With r2SCAN+D4, we obtain for LiF in Fm-3m a static dielectric constant of 8.3. In experiments on it, the static permittivity is 9.3 (NaCl structure, single crystal, 298 K).
With BEEF-vdW, we obtain for α-W a cell volume per atom of 16.1 Å³ per atom. Experiment gives it a volume of 15.85 Å³/atom (298 K, diffraction).
With revPBE, we obtain for Cs₂AgBiCl₆ double perovskite a calculated smallest direct gap of 2.85 eV.
Calculations on K₃Ta₂AsS₁₁ in #9 with BEEF-vdW yield an E_f of -0.87 eV per atom.
With HSE06 with spin-orbit coupling, we obtain for Cs₂CdGe₃S₈ in #19 (on the r2SCAN+rVV10 structure) a calculated energy gap of 3.41 eV. Measurements on it find a band gap of 3.38 eV (orthorhombic).
With B3LYP, we obtain for GdScS3 in Pnma a calculated smallest direct gap of 3.30 eV. In experiments on it, the band gap is 2.1 eV (optical band gap).
With r2SCAN+D3, we obtain for CdCl2 in R-3m (remark: the highest of several in any direction) a LO(Γ) frequency of 237 cm⁻¹.
Calculations on B2 NiGa with LAK yield an E_f of -0.28 eV per atom. Measurements on it find a formation enthalpy of -89.81 kJ/mol, or -0.4654 eV/atom (powder, 298 K, direct synthesis calorimetry).